r²SCAN gives GaAl7As8 (P-4m2, No. 115) (biaxially strained by +2% in the (001) plane) an out-of-plane strain normal to (001) of -1.923 %.
SevenNet-l3i5 (machine-learned potential) gives MgZnGe2O6 (R3, No. 146) a min. optical phonon freq. at Γ (imag. as negative) of 122.2 cm⁻¹.
PET-OMat-S (machine-learned potential) predicts that RuPbS4 (Cmmm, No. 65) has a min. optical phonon freq. at Γ (imag. as negative) of -159.8 cm⁻¹.
GGA-PBEsol predicts that L12 trinickel aluminide (at 12 gigapascals) has a density of electronic states g(E) within roughly 0.2 eV on either side of the Fermi level of 0.890 states/eV per atom, an average band velocity magnitude at EF of 2.424 10⁵ m/s, a spin polarization near EF of -32.91 %, a largest local magnetic moment (spin contribution) of 0.221 μB, a free-carrier plasma energy averaged over all directions of 4.550 eV and a ⟨ρλ⟩ (orientational average) of 8.933 10⁻¹⁶ Ω m². As measured, Ni3Al (cubic Cu3Au type (L1_2), Pm-3m) at ambient pressure has an ordered moment of 0.075 μB (for Ni, magnetisation).
SevenNet-l3i5 (machine-learned potential) predicts that CoAg (Pm-3m) (remark: without LO-TO splitting) has a highest phonon wavenumber at q = 0 (without LO–TO splitting) of 216 cm⁻¹.
SevenNet-l3i5 (machine-learned potential) predicts that MnFe2Pt4Ni5 (Pmmm, No. 47) (uniaxial [100] strain of -2%) has a strain-induced change in total energy of 2.141 meV per atom and a σ_uniaxial (tensile > 0) of -2.556 GPa.
GGA-PBE gives NaAu3Se2 (P-3m1) a volume of 28 Å³/atom.
HSE06@PBE predicts that BiNbBr8 (C2/m, No. 12) (biaxially strained by +0.75% in the (001) plane) has a calculated E_gap of 1.4 eV.
GLLB-SC gives MgZnSe2 (R3m, No. 160) a hole effective mass (harmonic mean over directions) of 0.394 m_e.
PET-OMat-S (machine-learned potential) gives SrGa2As2 (P21/c, No. 14) a min. optical phonon freq. at Γ (imag. as negative) of 42.54 cm⁻¹.
r²SCAN gives CrB-type YbSi (Cmcm) (remark: doubtful) an a-axis lattice constant of 4.340 angstrom, a lattice parameter c of 3.827 angstrom and a mean NN distance of 2.709 angstrom. Experiment gives YbSi (Cmcm) a = 4.19, c = 3.77 Å (on the paper's own axes).
rigid-ion Morse (force field) gives ZnSiO3 (zinc metasilicate) (R32, No. 155) (biaxially strained by -1% in the (0001) plane) a volume of 9 Å³/atom. When unstrained ZnSiO3 (C2/c) is measured, the volume is 11.05 Å³/atom (diffraction).
SevenNet-0 (machine-learned potential) gives Al2O3 (alumina) (R-3, No. 148) ((0001) in-plane biaxial strain of -4.5%, no out-of-plane cell relaxation) a strain-induced change in total energy of 71.19 meV per atom and a mean in-plane stress σ∥ (positive = tensile) of -30.18 GPa.
GGA-PBEsol gives Co3Ni3Cu2 (Pmm2, No. 25) (biaxially strained by +2% in the (100) plane) a density of electronic states g(E) within roughly 0.2 eV on either side of the Fermi level of 1.118 states/eV per atom, a spin polarization near EF of -68.47 %, a largest local magnetic moment (spin contribution) of 1.681 μB and a mean in-plane stress σ∥ (positive = tensile) of 7.660 GPa.
GGA-PBEsol predicts that Al3As2Sb (I-4m2, No. 119) (biaxially strained by +1% in the (001) plane) (remark: doubtful) has an orientationally averaged electronic relative permittivity εr,∞ of 11.09 and a zero-frequency electronic refractive index (directional average) of 3.329.
LDA (VWN) predicts that SnGe (F-43m, No. 216) (remark: doubtful) has a density of electronic states g(E) within roughly 0.2 eV on either side of the Fermi level of 0.054 states/eV per atom.
GGA-PBEsol gives Zr3NbC4 (R-3m) (+2% biaxial strain in the (0001) plane, other dimensions held) a density of electronic states g(E) within roughly 0.2 eV on either side of the Fermi level of 0.277 states/eV per atom, a strain-induced change in total energy of 17.89 meV per atom and a mean in-plane stress σ∥ (positive = tensile) of 11.40 GPa.
LDA predicts that H2SeO4 (P212121) (-0.5% uniaxial strain along [010]) has an electron band mass of 0.61 m_e.
HSE predicts that Y3ScO6 (R3) has a calculated E_gap of 6.2 eV.
PET-OMat-S (machine-learned potential) gives MoFe2B4 (Immm, No. 71) (biaxially strained by +2.25% in the (100) plane) a strain-induced change in total energy of 14.60 meV per atom and a mean in-plane stress σ∥ (positive = tensile) of 11.75 GPa.
GLLB-SC gives CsKMgSe2 (P-4m2, No. 115) (at 1.5 gigapascals) a calculated smallest direct gap of 4.428 eV.
SevenNet-l3i5 (machine-learned potential) gives CuIn2Al3O8 (Cm, No. 8) (remark: without LO-TO splitting) a highest phonon wavenumber at q = 0 (without LO–TO splitting) of 686 cm⁻¹.
PET-OMAD-S+D3(BJ) (machine-learned potential) gives TlGaSeTe (R3m, No. 160) a volume of 28 Å³/atom.
GGA-PBEsol predicts that Cu4Co3Ni (P4/mmm) has a net magnetic moment μ of 0.7 μB/atom.
GGA-PBE predicts that TiReS2Te2 (P-6m2, No. 187) (remark: doubtful: it includes the strain energy of another functional's geometry) has an enthalpy of formation of -0.3 eV atom⁻¹.
r²SCAN predicts that orthorhombic GeS (Pnma) (remark: doubtful: it includes the strain energy of another functional's geometry) has a total energy with respect to the NaCl-type structure of -98.50 meV per atom.
r²SCAN gives HfSn3O8 (Pmmm, No. 47) (at 1.5 gigapascals) a hole effective mass (harmonic mean over directions) of 0.959 m_e.
r²SCAN gives InGaAlP3 (P3m1) an electron band mass of 0.15 m_e.
GGA-PBE gives Li2FCl (P4/mmm, No. 123) a calculated E_gap of 6.6 eV.
GGA-PBE predicts that Mg3Zn2O5 (R-3m, No. 166) (uniaxial [0001] strain of -1.5%) has a volume of 10 Å³/atom.
r²SCAN gives Mg2Zn2S3Se (P3m1, No. 156) a calculated E_gap of 2.4 eV.
GGA-PBEsol gives rock-salt aluminum nitride a calculated smallest direct gap of 5.537 eV. As measured, AlN (F-43m) has a smallest direct gap of 5.93 eV (film, spectroscopic ellipsometry).